Computed values

compound & symmetry & experimental value & functional & remark & average volume per atom [Å^3/atom] \\
\hline
Ca2PoTe & P4/mmm & - & r2SCAN+D4 & - & 33.4 \\
marcasite iron disulfide & - & volume 13.61 Å³/atom (diffraction) & r²SCAN & - & 13.5 \\
UAu₂Al₂ & Cmme & - & LDA & not the ground state & 18.6 \\
NiSi₂P₃ & Imm2 & - & WC & - & 17.3 \\
ordered Y₂AgIn₀.₅Ga₀.₅ & R-3m & - & PBEsol & - & 23.6 \\
Zr₂Ti₃RuN₆ & C2/m & - & PET-OMat-S (machine-learned potential) & - & 10.6 \\
BaSrNi2O6 & P-6m2 & - & PBEsol+U & - & 12.0 \\
ordered BaCuP₀.₅Sb₀.₅ & Amm2 & - & PET-MAD-S 1.6 (machine-learned potential) & - & 26.4 \\
Ru₃CoNi₂ & Cm & - & PBEsol & - & 11.9 \\
Zr₂PdGa & P4/mmm & - & r²SCAN & - & 18.3 \\
BeCd₄S₂Te₃ & Cm & - & PBEsol & - & 27.8 \\
RbKCd2As2 & P-3m1 & - & PBEsol & - & 30.3 \\